Calculated properties

With PBEsol, we obtain for thiogallate-type CdAl2Se4 (remark: without LO-TO splitting) a highest-frequency Γ mode without LO–TO splitting of 371 cm-1.
With PET-OMat-S+D3(BJ) (machine-learned potential), we obtain for HfSiC2 (space group P-4m2, #115) a cell volume per atom of 13 Å³ per atom.
Calculations on WMoSi (space group F-43m, #216) with RPBE yield a cell volume per atom of 18 Å³ per atom.
Calculations on B3 ZnO (+2.4% biaxial strain in the (001) plane, other dimensions held) with PET-OMat-S+D3(BJ) (machine-learned potential) yield an E_strain of 11.84 meV per atom and a half-trace of the in-plane stress tensor (compression negative) of 6.180 GPa.
With PBEsol, we obtain for LiMgPdSb (space group F-43m, #216) a cell volume per atom of 17 Å³ per atom.
Calculations on YGaN2 (space group P-4m2, #115) with LDA yield a hole effective mass mh* harmonically averaged over directions of 1.360 m0.
Calculations on Ca3PbTe4 (space group Pm-3m, #221) with PET-OMAD-S (machine-learned potential) yield a transverse wave speed cT in a polycrystalline solid of 2.060 km/s and a θD^el of 215.0 K.
With vdW-DF-C09, we obtain for MoP (space group P-6m2) a cell volume per atom of 14 Å³ per atom. Measurements on it find a volume of 14.35 Å³/atom (diffraction).
With LDA, we obtain for Al2PAs (space group P-4m2) (+4.5% biaxial strain in the (001) plane, other dimensions held) an E_strain of 44.75 meV per atom and a half-trace of the in-plane stress tensor (compression negative) of 6.881 GPa.
Calculations on stishovite (SiO2) (space group P42/mnm) (-2% uniaxial strain along [110]) with PET-MAD-S 1.6 (machine-learned potential) yield a cell volume per atom of 8 Å³ per atom. In experiments on unstrained SiO2 (P42/mnm), the volume is 7.76 Å³/atom (diffraction).
Calculations on delta′-NbN (space group P63/mmc) with r2SCAN yield an intrinsic resistivity at 300 K of 18 μΩ-cm. Experiment gives NbN (cubic, Fm-3m) a resistivity of 58 μΩ cm.
With PBEsol, we obtain for BeZnS2 (space group P-4m2) (-3.6% uniaxial strain along [001], other dimensions held) an average electron effective mass of 0.59 m0.